Calculated properties

Formula & Symmetry & System & Functional & Remark & Result & experiment \\
\hline
KNaPH & P3m1 & +3% uniaxial strain along [11-20], other dimensions held & PET-OMat-S (machine-learned potential) & - & energy relative to the unstrained cell 2.518 meV/atom; uniaxial stress, positive in tension 1.099 GPa & - \\
ordered K0.25Li0.75TaO3 & Im-3, No. 204 & - & HSE06+BSE & - & binding energy of the lowest direct exciton 0.437 eV; refractive index at 589 nm with excitons 2.417 & - \\
RuW5Ti6 & Immm, No. 71 & - & PBEsol & - & density of states within about 0.4 eV of the Fermi level 1.259 states/eV per atom & - \\
chalcopyrite GaCuTe2 & I-42d, No. 122 & +3% uniaxial strain along [100], other dimensions held & TASK & - & hole mass (harmonic mean over directions) 0.217 m_e & GaCuTe2 (I-42d): hole mass 0.65 m_e (powder, doped, 300 K, density-of-states mass from measured Seebeck and Hall data) \\
MoNb2As6 & C222, No. 21 & - & r2SCAN+rVV10 & doubtful: it includes the strain energy of another functional's geometry & formation energy -0.2 eV/atom & - \\
HgSr2Ge & P4/mmm, No. 123 & P4/mmm order with 33% unlike pairs & PBEsol & doubtful & reflectance at 589 nm 59.73 %; refractive index at 589 nm 2.021; extinction coefficient at 589 nm 3.309; extinction coefficient at 193 nm 1.373 & - \\
SnHf4S9Se & P3m1, No. 156 & at 4 GPa & PBEsol0 & - & calculated smallest direct gap 2.837 eV & - \\
AlB4N5 & I-4, No. 82 & +1.5% uniaxial strain along [001] & r2SCAN & - & calculated band gap 4.4 eV & - \\